Computed values

crystal  symmetry  case  method  remark  result  experiment
CdZn3S3Te  P3m1  at 0.5 GPa  MACE-MPA-0 (machine-learned potential)  without LO-TO splitting  top zone-centre optical mode 301 cm⁻¹  -
CaMg5As4 (calcium magnesium arsenide)  P-3m1, #164  -  HSE12  -  Debye temperature from elastic constants 353.4 K  -
BaSrTiSeS3  P2_1, #4  -  WC  doubtful: it includes the strain energy of another functional's geometry  formation energy referenced to the P21/m phases of BaSrTiS4 and BaSrTiSe4 9.011 meV per atom  -
Zr3S5Se  Cm, #8  -  PET-MAD-S 1.6+D3(BJ) (machine-learned potential)  -  atomic volume 23.2 Å3/atom  -
HfGe2SiO8  I-4m2, #119  -  r²SCAN  -  E_f -2.35 eV per atom  -
Ni3Cu  P4/mmm  -  MS2  -  E_f 0.03 eV per atom  -
BeZnSe2 (beryllium zinc selenide)  P3m1, #156  -4.5% axial strain in the [0001] direction  r²SCAN  -  avg. transverse strain εT 1.069 %  -
tetragonal Fe2B  -  -  RPA@PBEsol  doubtful: it includes the strain energy of another functional's geometry  E_f -0.26 eV per atom  formation enthalpy = -66.9 kJ/mol (at 298 K)
Lu2FeZnO6  R-3  -  PBEsol  -  magnetization M 0.20 μB/atom  -
Mn2FeSi3 (manganese iron silicide)  Cmmm, #65  -  r²SCAN  -  electronic DOS in a window of about ±0.4 eV centered on the Fermi energy 0.345 states/eV per atom; spin polarisation of the electronic states near the Fermi level -32.62 %; highest Γ-point phonon frequency of the simulation cell 451.3 cm⁻¹; maximum spin magnetic moment on a single atom 2.149 Bohr magnetons  -
Zr2BTe  R-3m, #166  -  HSE06  -  electronic DOS in a window of about ±0.2 eV centered on the Fermi energy 0.344 states/eV per atom; mean magnitude of the group velocity on the Fermi surface 6.191 10⁵ m/s  -
TiZrTa2N4 (titanium zirconium tantalum nitride)  Pmm2, #25  -  PBEsol  -  lowest ω_opt(Γ) (< 0 if imaginary) 133.5 cm⁻¹; λ 0.381; mean free path of electrons at 300 K 6.601 nm  -
Sn2Cd2SSe3  R3m  on the lattice of Sn2Ge2SSe3  MACE-MPA-0 (machine-learned potential)  without LO-TO splitting  top zone-centre optical mode 194 cm⁻¹  -
MgZn5S2Se2Te2  P1  -  r2SCAN+D4  -  formation energy referenced to the Cm phases of Zn3SSeTe and Mg3SSeTe 19.25 meV per atom  -
CsKH2I4  I422, #97  at a pressure of 0.5 GPa  PBEsol  -  lowest ω_opt(Γ) (< 0 if imaginary) 17.17 cm⁻¹  -
Al8PAs5Sb2  R3m  -  HSE12+SOC  -  calculated smallest direct gap 1.478 eV  -
B5N3PAs  Imm2, #44  -  HSE06  -  calculated smallest direct gap 1.167 eV  -
Cd-Sn-Bi compound CdSnBi2  I-42d, #122  -  HSE06  -  E_f 0.03 eV per atom  -
Cu2HOCl  P4mm, #99  -  PBE0  -  calculated band-gap energy 2.56 eV  -
D022 TaPt3  I4/mmm  -  HSE06  -  elastic tensor component C13 231.4 GPa; elastic tensor component C33 422.1 GPa; elastic tensor component C44 156.9 GPa; Poisson's ratio (Hill) 0.313; speed of sound (longitudinal, polycrystalline) 4.733 km/s; transverse wave speed cT in a polycrystalline solid 2.470 km/s  -
Cu2SnCl6  R3  +3% biaxial strain in the (0001) plane  r2SCAN+D3(BJ)  -  lattice parameter a 6.545 Å; length of lattice vector c 17.42 Å; density 3.534 g/cc; nearest-neighbor distance averaged over all atoms 2.270 Å; d_min(Cl–first shell) 2.237 Å; maximum first-shell bond length around chlorine 2.249 Å  -
Y-Pd-Zn compound Y3Pd2Zn  P4/mmm, #123  -  SG4  -  E_f -0.68 eV per atom  -
Na2MoF5 (sodium molybdenum fluoride)  P4/mmm, #123  -  r²SCAN  not the ground state  atomic volume 16.8 Å3/atom  -
CuHg2AlSe4 (copper mercury aluminum selenide)  I-42m, #121  -  HSE06  -  atomic volume 25.5 Å3/atom  -
low-pressure Mg3BN3  -  (10-10)-plane biaxial strain: +1.6%, cell clamped out of plane  HSE06  -  calculated band-gap energy 2.56 eV  -
Ta2CrMn2Co  C2/m  -  r²SCAN  -  atomic volume 12.9 Å3/atom  -
CaAs2 (calcium arsenide)  C2/m, #12  -  PBEsol  -  electronic DOS in a window of about ±0.2 eV centered on the Fermi energy 0.294 states/eV per atom; total-energy difference E − E_P21/m 99.75 meV per atom  -
Si5C  P-6m2, #187  -1% axial strain in the [1-100] direction  PBEsol  -  lowest ω_opt(Γ) (< 0 if imaginary) 63.91 cm⁻¹  -
SnPb4SeTe4  C2/m, #12  -1% axial strain in the [001] direction  HSE06  -  atomic volume 32.9 Å3/atom  -
MAX-phase Zr2InN  -  +0.75% axial strain in the [0001] direction  PET-OMat-S (machine-learned potential)  -  atomic volume 17.8 Å3/atom  -
AgCd2AlTe4  I-42m  at 1.5 GPa  PBEsol  without LO-TO splitting  top zone-centre optical mode 309 cm⁻¹  -
CuScSe2  Pmm2  at 0.5 GPa  LDA  -  calculated band-gap energy 1.27 eV  -